Calculated properties

crystal & space group & case & observed & theory & result \\
\hline
Cu1 Mg3 Ni1 Sb3 & P3m1 & - & - & DFT-r2SCAN & magnetization M 0.00 μB per atom \\
Au1 F4 Li1 & C2/c & element: Au & - & r2SCAN, harmonic & lowest zone-centre optical mode frequency calculated with r2SCAN (negative if imaginary) 56 cm-1; r2SCAN wavenumber of the highest optical mode at Γ excluding the non-analytical term 648 cm-1; r2SCAN frequency of the softest cell-doubling mode (imaginary shown as negative) 26 cm-1; softest unstable phonon frequency calculated with the r2SCAN functional (negative, or 0 if there is none) 0 cm-1; maximum phonon wavenumber at the r2SCAN level 675 cm-1; first moment of the normalized r2SCAN phonon density of states 281 cm-1 \\
Li2MoO4 & C2 & - & Li2MoO4 (R-3): volume 13.49 Å³/atom (150 K, diffraction) & DFT-r2SCAN & average volume per atom 13.5 Å³/atom \\
La2HfSeS4 & Pmc21 & - & - & r2SCAN+rVV10 & average volume per atom 22.9 Å³/atom \\
α′H-Ca$_{2}$SiO$_{4}$ & - & - & formation enthalpy -539 kcal/mol (γ, single crystal, 298 K) & DFT-r2SCAN & E$_{form}$ -3.29 eV atom⁻¹ \\
F6 K1 Sb1 & R$\bar{3}$ & - & - & DFT-HSE06 & calculated minimum direct energy gap 7.67 eV \\
Nb2 O6 Pb1 & Amm2 & - & - & DFT-r2SCAN & magnetization M 0.00 μB per atom \\
F4 O1 Re1 Sr1 & C2/c & - & - & DFT-r2SCAN & maximum altermagnetic spin splitting 0.02 eV; average altermagnetic spin splitting 0.005 eV; energy gain of the most stable altermagnetic configuration over the lowest non-altermagnetic one -0.1 meV per magnetic atom \\